We ran DFT (PBEsol) on a (010)-oriented surface of beta-NaFeO2-type lithium gallium sulfide (3.9 Å thick) and found that its theoretical band gap is 3.1 eV. When bulk LiGaS2 (orthorhombic Pna21) is measured, the band gap is 4.15 eV (single crystal, optical absorption).